According to r²SCAN+rVV10, tetragonal BaCaPt (P4/nmm) has a volumetric mass density of 6.73 g/cc, a ΔE vs. competing phases of 34 meV atom⁻¹, a cohesive energy of 4.21 eV per atom and a N(E_F) of 0.41 per eV per atom. According to r²SCAN, monoclinic KNaSiO3 (P2_1) has a mean atomic volume of 14 Å3/atom. According to r²SCAN+rVV10, alpha-alumina has a stabilisation energy of the self-trapped hole relative to the delocalised hole of 0.78 eV and a separation between the STH level and the top of the valence band of 2.36 eV. According to a learned potential, on a structure that the potential relaxed and DFT didn't, LiYPtSn (F-43m) has a V_MLIP (MLIP-relaxed geometry, not DFT-relaxed) of 18.38 Å3/atom, a formation energy from a machine-learning potential on its own relaxed structure without DFT relaxation of -0.975 eV per atom and a ML-potential decomposition energy (negative if stable, structure relaxed by the potential and not by DFT) of -22 meV atom⁻¹. According to r²SCAN+rVV10, BiCuTe2 (P63mc) has a B_0 of 56 GPa, an elastic shear modulus of 21 GPa and a modulus of elasticity in tension of 56 GPa. According to VASP (PBEsol with hybrid band edges), CuAlS2 with 10^18.5 lithium dopant atoms per cubic centimetre, synthesized at 650 °C with the anion share set to 1 and the copper share to 0.75 has a dopant chemical potential relative to saturation of -0.835 eV. According to VASP (PBEsol with hybrid band edges), a crystal of GaAs grown at anion share 0.8 and a temperature of 550 °C, with beryllium doping of 10^17.5 per cm³ (remark: in holes, at the solubility limit) has a log₁₀ of the upper limit on doping in cm⁻³ of 19.51. At the r²SCAN level, the (121) surface of CaAg2 (Imma) shows a WF of 3.3 eV. At the VASP (mBJ) level, a 0.96-µm-thick Al3GaAsSb3 layer doped at 1 × 10¹⁵ cm⁻³ (remark: an upper limit) shows a log₁₀ of the tunnelling current density J_t at the breakdown voltage of -20 A/cm². According to our DFT code (LDA), Sb in Si(001) at −4% strain under H at Δμ = −0.28 eV has a specific surface energy of 0.555 J/m2, a potential for clearing of -1.00 eV and a distance from a phase boundary of 0.11 eV. At the r²SCAN, for its lowest face level, Y2CF2 (P-3m1) shows an E_surf of 0.36 J/m2 and a surface IP of 4.05 eV. According to r²SCAN, CsCl-type MgTl has a volumetric mass density of 7.93 g/cc, a ΔE vs. competing phases of 12 meV atom⁻¹, a cohesive energy of 1.93 eV per atom and a N(E_F) of 0.34 per eV per atom. At the a hybrid's calculation of manganese's light (HSE06 ΔSCF on r²SCAN+U's structure, scaled to measurement) level, Zn3As2O6 (Pbam) shows a luminescence energy of divalent manganese of 2.27 eV. According to r²SCAN, hexagonal ScIr6P4 (P-6) has a formation energy of -0.7 eV per atom. At the r²SCAN level, CoNiSi (Pnma) shows a mean atomic volume of 11 Å3/atom. According to r²SCAN, a neutral O vacancy (V_O) in β-cadmium uranate has an E_f(V_X) for the most electronegative element X of 3.74 eV and a total magnetic moment change ΔM upon vacancy formation of 2 μB.